Formula & Space group & measured & Functional & Volume [Å³/atom] \\
\hline
UNb2O7 & Cmcm & volume = 12.96 Å³/atom (diffraction) & r²SCAN & 13.0 \\
Ne63F & Fm-3m & - & rev-vdW-DF2 & 21.9 \\